Simulation summary

Q: What does r2SCAN give for MgInGaO4 (P4_122, tetragonal)?
A: The energy of formation is -2.25 eV/atom.

Task: estimate the r2SCAN result for Zr2Ga (I4/mcm, tetragonal).
Answer: energy of formation -0.53 eV/atom
When it is measured, the formation enthalpy is -160.2 kJ/mol (powder, high-temperature direct synthesis calorimetry).

Q: What does r2SCAN give for AlMoO3 (P2_1/m, monoclinic)?
A: The energy of formation is -2.47 eV/atom.

Task: estimate the r2SCAN result for GaSiO3 (I4_1/a, tetragonal) (without spin polarization).
Answer: energy of formation -2.39 eV/atom

Q: What does r2SCAN+rVV10 give for In2Se5 (C2/m, monoclinic)?
A: The energy of formation is -0.43 eV/atom.

Task: estimate the r2SCAN+rVV10 result for Cd2Sn2SbAs3 (C2, monoclinic).
Answer: energy of formation -0.14 eV/atom

Task: estimate the r2SCAN+U result for farringtonite-type Co3(PO4)2 (P2_1/c, monoclinic).
Answer: energy of formation -2.04 eV/atom

Task: estimate the r2SCAN result for Gd2In5 (Cmmm, orthorhombic).
Answer: energy of formation -0.54 eV/atom

Q: What does r2SCAN give for Ba10Bi4O3 (I4/mmm, tetragonal)?
A: The energy of formation is -1.70 eV/atom.

Q: What does r2SCAN give for Zr5C4O (R-3m, rhombohedral)?
A: The energy of formation is -1.39 eV/atom.

Q: What does r2SCAN give for GdScGe (I4/mmm, tetragonal)?
A: The energy of formation is -0.85 eV/atom.

Q: What does r2SCAN give for Ca2HoTaO6 (P2_1/c, monoclinic)?
A: The energy of formation is -3.50 eV/atom.

Q: What does r2SCAN give for Y2Cu2Si3 (Cmcm, orthorhombic)?
A: The energy of formation is -0.69 eV/atom.

Q: What does r2SCAN give for Co4H (P-3m1)?
A: The energy of formation is 0.05 eV/atom.

Q: What does HSE06+D3 give for Cu2ZnSiSe2S2 (C2, monoclinic)?
A: The energy of formation is -0.60 eV/atom.

Q: What does HSE06 give for Cu2MgSiSeS3 (Pmn2_1, orthorhombic)?
A: The energy of formation is -0.81 eV/atom.

Task: estimate the r2SCAN result for ScMnSi (P-62m, hexagonal).
Answer: energy of formation -0.67 eV/atom

Task: estimate the r2SCAN+rVV10 result for Pb5Se6 (C2/m).
Answer: energy of formation -0.50 eV/atom

Task: estimate the r2SCAN result for ScP3O9 (Cc).
Answer: energy of formation -2.68 eV/atom

Q: What does PBEsol give for Cr2Ru (I4/mmm, tetragonal)?
A: The energy of formation is 0.12 eV/atom.

Q: What does r2SCAN+rVV10 give for Tl2GeTe5 (P4/mbm, tetragonal)?
A: The energy of formation is -0.19 eV/atom.

Task: estimate the r2SCAN result for Sr3Nb2O8 (R-3m).
Answer: energy of formation -3.14 eV/atom

Task: estimate the r2SCAN result for Ga4GeSb2Te (I-42m, tetragonal).
Answer: energy of formation -0.24 eV/atom

Q: What does r2SCAN give for Sc6Se5 (R3m, rhombohedral)?
A: The energy of formation is -1.61 eV/atom.